With HSE, we obtain for ZrMoO4 (110) (I4_1/amd) (5.3 Å slab) a magnetic moment per atom of 0.3 μB per atom.
With LDA, we obtain for the point defect V_Co^× in YCo2Si2 (I4/mmm) (cell size N_atoms = 25) a D(E) averaged from about 0.4 eV below to about 0.4 eV above EF of 0.602 states/eV per atom.
Calculations on Ge substituting for Sn in A15 Nb3Sn (Pm-3n) (1 in 8) with r²SCAN yield a lattice constant a of 5.285 Å, an average distance from the dopant site to its 12 nearest neighbors of 2.876 Å and a change in cell volume per atom of -1.060 %.
With mBEEF, we obtain for a 2D slab of CaS2C2O6F6 (R-3) (1 ML) a direction-averaged hole mass mh (harmonic mean) of 5.628 m_0.
With HSE, we obtain for Nb8Rh (110) (I4/mmm) (6.8 Å slab) a work function Φ of 4.7 eV.
Calculations on the point defect V_N^× (next to 6 Sc) in YSc2N3 (P-3m1) (cell size N_atoms = 24) with r²SCAN yield a D(E) averaged from about 0.4 eV below to about 0.4 eV above EF of 0.128 states/eV per atom.
With r²SCAN+D3(BJ)+SOC, we obtain for orthorhombic LaGaO3 a calculated largest energy gap near the Fermi level of 4.473 eV and a calculated energy separation between the highest filled and lowest empty states of 4.473 eV. Experimentally, LaGaO3 (Pnma) has a band gap of 4.4 eV.
With r²SCAN, we obtain for the point defect Ga_Ge (next to 4 Co, 1 Pd and 4 Pt) in PdPtCo2Ge2 (P4mm) (1 of 8 replaced) a D(E) averaged from about 0.4 eV below to about 0.4 eV above EF of 0.498 states/eV per atom, a spin polarisation of the electronic states near the Fermi level of -60.95 %, a net μ_spin per cell of 8.207 Bohr magnetons and a max. atomic spin moment ms of 1.430 Bohr magnetons.